DFT results

Crystal & Space group & Case & measured & Method & Calculated electronic band gap [eV] \\
\hline
BaSnO3 & Pm-3m & at 8 GPa & BaSnO3 (cubic perovskite, Pm-3m) at ambient pressure: band gap = 3.17 eV (single crystal, 5 K, optical absorption) & GW (G0W0 from PBE) & 2.92 \\
hcp Cr & P63/mmc & - & Cr (phase not stated): band gap = 0 eV (metallic, no gap) & r²SCAN & 0.00 \\
AuAgK4P2 & #12 & C2/m order with 100% unlike pairs & - & r²SCANh & 1.75 \\
alpha-zirconium & - & at 8 GPa & Zr (hexagonal, P63/mmc) at ambient pressure: band gap = 0 eV (a metal, no gap) & LDA & 0.00 \\
Al3PAs2 & #156 & - & - & PBE+D3 & 1.44 \\
AlInSb2 & #122 & +3% biaxial strain in the (001) plane & - & HSE06 & 0.80 \\
Pt4GeV & #187 & +2.4% biaxial strain in the (0001) plane & - & PBEsol & 0.00 \\
NbTi3Si8 & #38 & - & - & SCAN & 0.00 \\
BaSrTi2O6 & Amm2 & - & Ba0.5Sr0.5TiO3 (alloy, Pm-3m): optical gap = 3.96 eV (film) & PBE & 2.03 \\
In4AlAs3Sb2 & Cm & on the lattice of In4AlP3Sb2 & - & PBE & 0.00 \\
CuAu-ordered GaInP2 & - & +1% biaxial strain in the (001) plane & unstrained Ga0.5In0.5P (alloy, F-43m): band gap = 1.9 eV (298 K, direct, random alloy (disordered Ga/In)) & GLLB-SC & 1.50 \\
W3MoS8 & - & sheet & - & PBE & 1.91 \\
SnSi3O8 & #10 & - & - & r²SCAN & 3.91 \\
PtTe & #166 & +3% uniaxial strain along [1-100] & unstrained PtTe (R-3m): band gap = 0 eV (a metal, no gap) & PBE+D3(BJ) & 0.00 \\
TaNb2VO10 & Amm2 & - & - & PBEsol & 1.83 \\
RbNbO3 & Amm2 & on the lattice of KNbO3 & - & r²SCAN & 2.44 \\
AlGa2InP4 & #6 & - & - & PBEsol & 1.42 \\
CuSbCl2I2 & #156 & at 1 GPa & - & PBEsol & 0.00 \\
BC2N & Pmm2 & +4.5% uniaxial strain along [010], other dimensions held & unstrained BC2N (phase not stated): band gap = 2.0 eV & LDA & 1.38 \\
bismuth selenoiodide & #62 & +1.6% uniaxial strain along [010], other dimensions held & unstrained BiSeI (Pnma): band gap = 1.29 eV (powder, diffuse reflectance) & LDA & 1.28 \\
Mn3GeO4 & Cm & - & - & rev-vdW-DF2 & 0.00 \\
LaCo2As2 & I4/mmm & on the lattice of LaCo2P2 & - & PBEsol & 0.00 \\
Si2CGe & #160 & +4.5% biaxial strain in the (0001) plane & - & GFN1-xTB (tight binding) & 0.00 \\
SrAl2TiO6 & Imm2 & at 3 GPa & - & RPBE & 2.13 \\